crystal  symmetry  method  result  experiment
K3B6O10Cl  R3m, #160  r²SCAN  pressure coefficient of the band gap dE_g/dP 57.7 meV/GPa; calculated dE_g/d ln V -3.10 eV; calculated V(∂E_g^dir/∂V) -3.10 eV; bulk modulus 53.7 GPa  -
Ag5MgSbO6  P-31c  r²SCAN  pressure coefficient of the band gap dE_g/dP 13.3 meV/GPa; calculated dE_g/d ln V -1.64 eV; calculated V(∂E_g^dir/∂V) -1.64 eV; bulk modulus 124 GPa  -
C11H9NO2  P-1, #2  r²SCAN+rVV10  pressure coefficient of the band gap dE_g/dP -181 meV/GPa; calculated dE_g/d ln V 2.27 eV; calculated V(∂E_g^dir/∂V) 1.89 eV; bulk modulus 12.6 GPa  -
Cs2BaThS4  P2/m  r²SCAN+rVV10  pressure coefficient of the band gap dE_g/dP -35.1 meV/GPa; calculated dE_g/d ln V 1.31 eV; calculated V(∂E_g^dir/∂V) 1.59 eV; bulk modulus 37.4 GPa  -
BaSiF6  Fm-3m, #225  r²SCAN  pressure coefficient of the band gap dE_g/dP 73.9 meV/GPa; calculated dE_g/d ln V -3.57 eV; calculated V(∂E_g^dir/∂V) -3.57 eV; bulk modulus 48.3 GPa  -
AgMg(SO4)2  P2_1/c, #14  r²SCAN  pressure coefficient of the band gap dE_g/dP 13.2 meV/GPa; calculated dE_g/d ln V -0.76 eV; calculated V(∂E_g^dir/∂V) -0.84 eV; slope of ln(magnetic moment) vs. ln(volume) -0.17; bulk modulus 57.7 GPa  -
NaSn2Cl5  Pnnm, #58  r²SCAN+rVV10  pressure coefficient of the band gap dE_g/dP -143 meV/GPa; calculated dE_g/d ln V 2.54 eV; calculated V(∂E_g^dir/∂V) 2.54 eV; bulk modulus 17.7 GPa  -
As2O2Cl6  P2_1/c, #14  r²SCAN+rVV10  pressure coefficient of the band gap dE_g/dP -0.6 meV/GPa; calculated dE_g/d ln V 0.01 eV; calculated V(∂E_g^dir/∂V) 0.59 eV; bulk modulus 11.3 GPa  -
K(NH3)2NH2  C2221  r²SCAN+rVV10  pressure coefficient of the band gap dE_g/dP 215 meV/GPa; calculated dE_g/d ln V -3.68 eV; calculated V(∂E_g^dir/∂V) -3.63 eV; bulk modulus 17.1 GPa  -
Cd2SnGeP4  I-4  r²SCAN  pressure coefficient of the band gap dE_g/dP 84.0 meV/GPa; calculated dE_g/d ln V -5.81 eV; calculated V(∂E_g^dir/∂V) -5.81 eV; bulk modulus 69.2 GPa  -
Ag3(AsO4)2  P2_1/c, #14  r²SCAN  pressure coefficient of the band gap dE_g/dP 25.1 meV/GPa; calculated dE_g/d ln V -1.85 eV; calculated V(∂E_g^dir/∂V) -1.62 eV; slope of ln(magnetic moment) vs. ln(volume) 0.13; bulk modulus 73.6 GPa  -
ZnIn2O4  Pnma, #62  r²SCAN  pressure coefficient of the band gap dE_g/dP 11.0 meV/GPa; calculated dE_g/d ln V -1.22 eV; calculated V(∂E_g^dir/∂V) -1.19 eV; bulk modulus 111 GPa  -
BaZn2O3  Immm, #71  r²SCAN  pressure coefficient of the band gap dE_g/dP 25.1 meV/GPa; calculated dE_g/d ln V -3.22 eV; calculated V(∂E_g^dir/∂V) -3.93 eV; bulk modulus 128 GPa  -
Cs8HfMo6O24  C2/m, #12  r²SCAN  pressure coefficient of the band gap dE_g/dP 8.0 meV/GPa; calculated dE_g/d ln V -0.19 eV; calculated V(∂E_g^dir/∂V) -0.28 eV; bulk modulus 24.2 GPa  -
PdSeO3  C2/m, #12  r²SCAN+rVV10  pressure coefficient of the band gap dE_g/dP -125 meV/GPa; calculated dE_g/d ln V 3.98 eV; calculated V(∂E_g^dir/∂V) 3.98 eV; bulk modulus 31.7 GPa  -
Mn2ZrF8·6H2O  C2/c  r²SCAN+U+rVV10  pressure coefficient of the band gap dE_g/dP -94.7 meV/GPa; calculated dE_g/d ln V 4.62 eV; calculated V(∂E_g^dir/∂V) 4.68 eV; slope of ln(magnetic moment) vs. ln(volume) 0.02; bulk modulus 48.8 GPa  -
K3(HF)2(HSO4)(SO4)  C2, #5  r²SCAN  pressure coefficient of the band gap dE_g/dP 181 meV/GPa; calculated dE_g/d ln V -4.26 eV; calculated V(∂E_g^dir/∂V) -4.43 eV; bulk modulus 23.5 GPa  -
CaMnF5  C2/c, #15  r²SCAN+U  pressure coefficient of the band gap dE_g/dP -12.7 meV/GPa; calculated dE_g/d ln V 0.95 eV; calculated V(∂E_g^dir/∂V) 0.41 eV; slope of ln(magnetic moment) vs. ln(volume) 0.12; bulk modulus 75.2 GPa  -
TlSe-type TlInTe2  -  r²SCAN+rVV10  pressure coefficient of the band gap dE_g/dP -177 meV/GPa; calculated dE_g/d ln V 4.69 eV; calculated V(∂E_g^dir/∂V) 2.98 eV; bulk modulus 26.5 GPa  bulk modulus 19.4 GPa (tetragonal TlSe-type (B37), powder, high-pressure synchrotron XRD)
AsPSe3  Ima2, #46  r²SCAN+rVV10  pressure coefficient of the band gap dE_g/dP -357 meV/GPa; calculated dE_g/d ln V 1.95 eV; calculated V(∂E_g^dir/∂V) 1.00 eV; bulk modulus 5.4 GPa  -
La3BeInS7  P6_3, #173  r²SCAN  pressure coefficient of the band gap dE_g/dP -28.7 meV/GPa; calculated dE_g/d ln V 1.54 eV; calculated V(∂E_g^dir/∂V) 2.06 eV; bulk modulus 53.8 GPa  -
ordered Ba0.5Ca0.5As  P-6m2, #187  r²SCAN+rVV10  pressure coefficient of the band gap dE_g/dP 11.5 meV/GPa; calculated dE_g/d ln V -0.51 eV; calculated V(∂E_g^dir/∂V) -1.35 eV; bulk modulus 44.1 GPa  -
Ca2(O2)F2  C2/m, #12  r²SCAN  pressure coefficient of the band gap dE_g/dP 34.6 meV/GPa; calculated dE_g/d ln V -3.26 eV; calculated V(∂E_g^dir/∂V) -2.79 eV; bulk modulus 94.3 GPa  -
KGd2CuS4  Cmcm  r²SCAN  pressure coefficient of the band gap dE_g/dP -33.8 meV/GPa; calculated dE_g/d ln V 1.87 eV; calculated V(∂E_g^dir/∂V) 1.53 eV; slope of ln(magnetic moment) vs. ln(volume) 0.01; bulk modulus 55.3 GPa  -